{"compound": "Sc3Se2S2", "space_group": "C2/m", "system": "(001) in-plane biaxial strain of +2%", "method": "MACE-MPA-0 (machine-learned potential)", "lowest optical phonon at the zone centre (negative if imaginary) [cm⁻¹]": 82.47}
{"compound": "chalcopyrite AgGaTe2", "system": "ε_[110] = -1.5%, uniaxial", "method": "HSE06", "volume [Å³/atom]": 30.7, "measured": "unstrained AgGaTe2 (I-42d): volume = 29.51 Å³/atom (diffraction)"}
{"compound": "Ti4Ni4In2BiSb", "space_group": "I-4", "system": "(001) in-plane biaxial strain of -1%", "method": "r²SCAN", "lowest optical phonon at the zone centre (negative if imaginary) [cm⁻¹]": 91.84}
{"compound": "TaWCN", "space_group": "Pmm2", "method": "PET-OMat-S (machine-learned potential)", "remark": "without LO-TO splitting", "top optical phonon [cm-1]": 690}
{"compound": "ZrGeO4", "space_group": "Cmmm", "method": "AM05", "volume [Å³/atom]": 11.1, "measured": "ZrGeO4 (I41/a): volume = 10.41 Å³/atom (diffraction)"}
{"compound": "CaHOAt", "space_group": "C2/m", "method": "HSE06", "lattice constant a [Å]": 12.80, "lattice constant b [Å]": 4.160, "lattice constant c [Å]": 7.284, "density [g/cm³]": 4.853, "mean distance to the nearest neighbour [Å]": 1.840, "β of the conventional cell [°]": 109.6}
{"compound": "Ta2Nb4AsP5", "space_group": "Cm", "method": "r²SCAN", "volume [Å³/atom]": 16.2}
{"compound": "hcp Lu", "system": "(11-20) in-plane biaxial strain of +2%", "method": "HSE06", "volume [Å³/atom]": 31.3, "measured": "unstrained Lu (P63/mmc): volume = 29.50 Å³/atom (diffraction)"}